- In2SeS [P-6m2], chlorine-on-selenium substitution (Cl_Se), 1 of 8 replaced: PBE+D3(BJ) (remark: doubtful: the moment doesn't fit the electron count, so bands are partly filled on this k-mesh) total magnetic moment per cell 0.556 μB, largest on-site spin moment 0.037 μB
- trigonal Te, (0001) facet, 5.9 Å thick: LDA (remark: doubtful) theoretical smallest direct gap 0.951 eV; vs expt.: bulk Te (P3221): band gap 0.33 eV (single crystal, 10 K, absorption edge fitted with exciton theory)
- Ga2Al2Sb3As [R3m], (11-20) surface, 6.5 Å film: PET-OMAD-S (machine-learned potential) surface energy γ 0.57 J/m²
- NaLiAl2O4 [C2/m]: GGA-PBEsol theoretical band gap 5.51 eV
- In3NP2 [P3m1], (11-20) surface, 7.9 Å film: PET-OMat-S (machine-learned potential) surface energy γ 0.46 J/m²
- Pb4S3O [Pm]: rVV10 (remark: doubtful: the cell and its end members may not have kept one structure) formation energy referenced to the Pbcm phases of PbO and PbS 98.61 meV/atom
- Cd3HgSeTe3 [R3m]: Stillinger-Weber (force field) volume per atom 32.3 Å³/atom
- chalcopyrite CuGaSe2 [I-42d], (110) surface, 7.9 Å film: LDA theoretical band gap 1.06 eV; vs expt.: bulk CuGaSe2 (chalcopyrite, I-42d): band gap 1.68 eV
- MgZn3O4 [P3m1]: r2SCAN+rVV10 theoretical widest band gap in the vicinity of the Fermi level 1.457 eV, theoretical HOMO-LUMO gap 1.457 eV; vs expt.: Mg0.25Zn0.75O (alloy, wurtzite, P63mc): band gap 3.8 eV (film, 300 K, optical absorption)
- Ga4TeSeS2, sheet: HSE06 (remark: doubtful) CBM depth below vacuum 3.60 eV
- InGa5As6 [Cm], Fe substituting for Ga (site 4 of 5), 20% Fe: GGA-PBE a-axis lattice constant 21.01 Å, lattice parameter b 4.090 Å, c 6.764 Å, average distance from the dopant site to its 4 nearest neighbors 2.396 Å, change in average atomic volume -1.902 %
- CdHgTe2 [P-4m2]: revTPSS volume per atom 35.4 Å³/atom
- NiAg [P-6m2], (11-20) surface, 8.1 Å film: r²SCAN (remark: doubtful) electronic density of states near the Fermi level (within about 0.2 eV) 0.813 states/eV per atom
- In3GaS4 [P3m1]: PET-OMat-S+D3(BJ) (machine-learned potential) bulk elastic modulus 33 GPa
- GeSi2O6 [C2], aluminum-on-silicon substitution (Al_Si), 12.5% Al-doped: AM05 total magnetic moment per cell 1 μB, largest on-site spin moment 0.167 μB
- In2PAs [R3m]: HSE06 theoretical band gap 0.59 eV
- Al3As2Sb [Imm2]: revTPSS theoretical band gap 1.05 eV
- In2Te3 [Imm2]: HSE06 theoretical band gap 0.80 eV; vs expt.: In2Te3 (sphalerite, high-temperature, F-43m): band gap 1.0 eV (298 K, approximate)
- Na2SnBi5 [I4/mmm]: GGA-PBEsol (remark: doubtful: the cell and its end members may not have kept one structure) formation energy referenced to the Pm-3m phases of NaSn3 and NaBi3 1.383 meV/atom
- Ta2WVP4 [P3m1]: LDA electronic density of states near the Fermi level (within about 0.4 eV) 0.305 states/eV per atom
- Mg2CuZnO4 [Pmmm]: LDA volume per atom 9.2 Å³/atom
- TiS2 [I4_1/amd], neutral titanium vacancy (V_Ti), calculated in a cell of 24 atoms: GGA-PBEsol mean radial shift ⟨Δr⟩ of the defect's first neighbours (negative if inward) 0.037 Å, maximum host-atom displacement 0.428 Å
- rutile VO2: GGA-PBE electronic density of states near the Fermi level (within about 0.4 eV) 0.544 states/eV per atom, electron spin polarization in an energy window around E_F 85.25 %, largest on-site spin moment 0.839 μB
- Li3Bi [P63/mmc], Sb substituting for Bi, 1 in 6: GGA-PBEsol a-axis lattice constant 4.745 Å, c 8.435 Å, average distance from the dopant site to its 11 nearest neighbors 2.910 Å, change in average atomic volume -1.157 %
- VAlBi [P3_112]: GGA-PBE a-axis lattice constant 5.195 Å, c 7.244 Å, mass density 8.441 g/cm³, mean NN distance 2.824 Å, mean bond length at the Bi site for 14-fold coordination 3.118 Å
- D022 TiAl3 [I4/mmm], (100) surface, 7.7 Å film: GGA-PBE surface energy γ 1.81 J/m²
- ZrCo6Ge6 [P6/mmm]: LDA formation energy from the elements -0.43 eV per atom
- SnSi7 [I-42m], cobalt-on-silicon substitution (Co_Si) (site 1 of 3), 1 of 28 replaced: mBJ total magnetic moment per cell 1 μB, largest on-site spin moment 1.068 μB
- CoSi2, (110) film, approx. thickness 8 Å, Cu instead of the outermost Si: BLYP (remark: doubtful) workfunction 4.14 eV
- GaAl2Sb3 [P3m1], (11-20) facet, 8.7 Å thick: GGA-PBE (remark: doubtful: it includes the strain energy of another functional's geometry) surface energy γ 0.50 J/m²
- SnSTe [F-43m], (001) facet, 11.3 Å thick: GGA-PBEsol workfunction 5.04 eV
- InGa3Se2S2 [P3m1], tin-on-indium substitution (Sn_In), 1 of 4 replaced: PBE+D3(BJ) a-axis lattice constant 3.757 Å, c 15.93 Å, average distance from the dopant site to its 4 nearest neighbors 2.619 Å, change in average atomic volume 0.544 %